Calculated properties

Compound & Symmetry & experiment & Theory & Result \\
\hline
trigonal Cs$_2$Sc$_3$O$_2$N$_2$ & P-3m1, No. 164 & - & r²SCAN+rVV10 & bulk modulus 17 GPa \\
rhombohedral YCu$_2$ScTe$_2$Se$_2$ & R3m, No. 160 & - & HSE & volume 25.2 Å³/atom \\
orthorhombic Ag$_3$Sb & Pmmn, No. 59 & formation enthalpy = -0.5199 kJ/mol, or -0.001347 eV/atom (powder) & r²SCAN & formation energy 0.04 eV/atom \\
orthorhombic Fe$_2$CoPb & Cmcm, No. 63 & - & r²SCAN & formation energy 0.25 eV/atom \\